Calculated properties

Ca5SrTe6 [C2/m, #12], I_Te (site 1 of 2), site fraction 1/18 by r2SCAN -> lattice parameter a 7.876 Å, b-axis lattice constant 13.65 Å, lattice parameter c 7.874 Å, average bond length at the dopant site (6 nearest neighbors) 3.340 Å, volume change per atom -0.255 %
ordered Nb3Se0.25S0.75 [Fm-3, #202] by r2SCAN -> calculated density 8.182 g/cm³, mean nearest-neighbor separation 2.609 Å, lattice parameter a 10.15 Å, average distance d_avg from S to the 12 nearest atoms 2.833 Å, average distance d_avg from Se to the 12 nearest atoms 2.856 Å
(101)-oriented AuCuPd4 surface [P4/mmm, #123], 10.7 Å thick by LDA -> density of states N(E) averaged over approximately EF ± 0.2 eV 1.401 states/eV per atom
Br2Cl2F2SnTl2 [C2/m, #12] by r2SCAN+rVV10 -> average distance from Cl to the nearest atom 2.441 Å, average distance from Br to the nearest atom 2.595 Å
InLiNbRh [F-43m, #216] by r2SCAN -> V/N 16 Å³/atom
6H hexagonal perovskite Ba3O9SrTa2 by r2SCAN -> lattice parameter a 6.091 Å, lattice parameter c 15.48 Å [observed: a = 6.078, c = 15.336 Å (diffraction)]
(001)-oriented perovskite calcium ruthenium trioxide surface, 10.6 Å thick by r2SCAN -> E_vac − EF 4.2 eV
LiRuO3 [Pnma], (001) surface, 10.0 Å film by HSE06 (remark: doubtful) -> electron affinity χ 5.8 eV